Simulation summary

## PbZn5 (space group R32)
PET-OMAD-S (machine-learned potential) results
remark: without LO-TO splitting
highest-frequency Γ mode without LO–TO splitting: 186 1/cm

## LiBiO3 (space group R-3c)
SevenNet-l3i5 (machine-learned potential) results
remark: without LO-TO splitting
highest-frequency Γ mode without LO–TO splitting: 603 1/cm

## ZnCd2I6 (space group P-3m1)
PBE+D3(BJ) results
remark: without LO-TO splitting
highest-frequency Γ mode without LO–TO splitting: 162 1/cm

## RhAl2 (space group P4/mmm), shear strain of +2.25% between the [100] and [001] directions
PBE results
remark: without LO-TO splitting
highest-frequency Γ mode without LO–TO splitting: 359 1/cm

## In2Ga3P5 (space group C2)
PBE results
remark: without LO-TO splitting
highest-frequency Γ mode without LO–TO splitting: 355 1/cm

## scheelite SrWO4 (space group I41/a), at 2 GPa
PET-OMAD-S (machine-learned potential) results
remark: without LO-TO splitting
highest-frequency Γ mode without LO–TO splitting: 912 1/cm
experimental value: SrWO4 (I41/a) at ambient pressure: highest zone-centre phonon = 921 cm⁻¹ (room-temperature Raman scattering)

## Y2GeHfO7 (space group Cm)
PBE results
remark: without LO-TO splitting
highest-frequency Γ mode without LO–TO splitting: 863 1/cm

## C2GeSi5 (space group Cm)
GFN1-xTB (tight binding) results
remark: without LO-TO splitting
highest-frequency Γ mode without LO–TO splitting: 684 1/cm

## AlB3As4 (space group Imm2)
PET-MAD-S 1.6+D3(BJ) (machine-learned potential) results
remark: doubtful: it relaxed to a cell whose proportions differ from the given one's by over 8%; without LO-TO splitting
highest-frequency Γ mode without LO–TO splitting: 935 1/cm

## ZrS2, sheet
PBEsol results
remark: without LO-TO splitting
highest-frequency Γ mode without LO–TO splitting: 342 1/cm

## ZnSiSb2 (space group R3m)
PBE+D3(BJ) results
remark: doubtful: differences from other cells or methods may come from unequal k-meshes, smearings or other settings; without LO-TO splitting
highest-frequency Γ mode without LO–TO splitting: 358 1/cm

## diamond (carbon)
PBE+D4 results
remark: without LO-TO splitting
highest-frequency Γ mode without LO–TO splitting: 1305 1/cm
experimental value: highest zone-centre phonon = 1332 cm⁻¹ (diamond, single crystal, T2g, Raman)

## antifluorite sodium selenide, +1% uniaxial deformation along [001]
PBE results
remark: without LO-TO splitting
highest-frequency Γ mode without LO–TO splitting: 179 1/cm

## lead zirconate (space group P4mm), +2% biaxial (001) strain at constant perpendicular cell length
PBEsol results
remark: without LO-TO splitting
highest-frequency Γ mode without LO–TO splitting: 524 1/cm

## Ga3AlAs4 (space group P3m1), -0.75% uniaxial strain along [0001]
PBEsol results
remark: without LO-TO splitting
highest-frequency Γ mode without LO–TO splitting: 367 1/cm

## Ti5Hf3N8 (space group Pmmm)
PET-OMAD-S (machine-learned potential) results
remark: without LO-TO splitting
highest-frequency Γ mode without LO–TO splitting: 664 1/cm

## YbMn2SbBi (space group P3m1)
MACE-MPA-0 (machine-learned potential) results
remark: without LO-TO splitting
highest-frequency Γ mode without LO–TO splitting: 158 1/cm

## cobalt(II) selenide (space group P6_3/mmc), -1.2% uniaxial deformation along [0001]
r²SCAN results
remark: without LO-TO splitting
highest-frequency Γ mode without LO–TO splitting: 234 1/cm

## GaCa2SbO6 (space group P4/mmm)
PBE results
remark: without LO-TO splitting
highest-frequency Γ mode without LO–TO splitting: 771 1/cm

## InBiTe3, two-dimensional structure
MACE-MPA-0 (machine-learned potential) results
remark: without LO-TO splitting
highest-frequency Γ mode without LO–TO splitting: 155 1/cm

## MgZn3S4 (space group P3m1), -2.4% uniaxial strain along [0001]
PBEsol results
remark: without LO-TO splitting
highest-frequency Γ mode without LO–TO splitting: 394 1/cm

## Ga2CS (space group P3m1)
PET-OMAD-S (machine-learned potential) results
remark: without LO-TO splitting
highest-frequency Γ mode without LO–TO splitting: 616 1/cm

## Rb5Cl4I (space group P4/mmm), pressurized to 1.5 GPa
MACE-MPA-0 (machine-learned potential) results
remark: without LO-TO splitting
highest-frequency Γ mode without LO–TO splitting: 187 1/cm

## 2H delafossite copper gallium oxide, under biaxial strain of -1% in the (0001) plane
PBE results
remark: without LO-TO splitting
highest-frequency Γ mode without LO–TO splitting: 721 1/cm
experimental value: unstrained CuGaO2 (rhombohedral delafossite, R-3m): highest zone-centre phonon = 729 cm⁻¹ (Raman spectroscopy)

## PbHgF3 (space group R3c)
PET-MAD-S 1.6 (machine-learned potential) results
remark: without LO-TO splitting
highest-frequency Γ mode without LO–TO splitting: 325 1/cm

## SrPbTi2O6 (space group I4mm), on the lattice of BaSrTi2O6
PBE results
remark: without LO-TO splitting
highest-frequency Γ mode without LO–TO splitting: 782 1/cm

## Ge3Si (space group C2/m)
PBEsol results
remark: without LO-TO splitting
highest-frequency Γ mode without LO–TO splitting: 451 1/cm

## AlInAsSb (space group Pmm2)
SevenNet-0+D3(BJ) (machine-learned potential) results
remark: without LO-TO splitting
highest-frequency Γ mode without LO–TO splitting: 311 1/cm

## ZrSSe, two-dimensional structure, biaxial strain ε_∥ = +2%
PBE results
remark: without LO-TO splitting
highest-frequency Γ mode without LO–TO splitting: 299 1/cm

## anatase (titanium dioxide), +2% uniaxial deformation along [001]
GFN1-xTB (tight binding) results
remark: without LO-TO splitting
highest-frequency Γ mode without LO–TO splitting: 542 1/cm
experimental value: unstrained TiO2 (anatase, I41/amd): highest zone-centre phonon = 639 cm⁻¹ (powder, Raman)

## strontium gallium tantalate (space group I4/m), under biaxial strain of +0.5% in the (001) plane
PBE results
remark: without LO-TO splitting
highest-frequency Γ mode without LO–TO splitting: 803 1/cm

## Pd2RuCo2Si5 (space group P4mm)
PET-OMat-S (machine-learned potential) results
remark: without LO-TO splitting
highest-frequency Γ mode without LO–TO splitting: 402 1/cm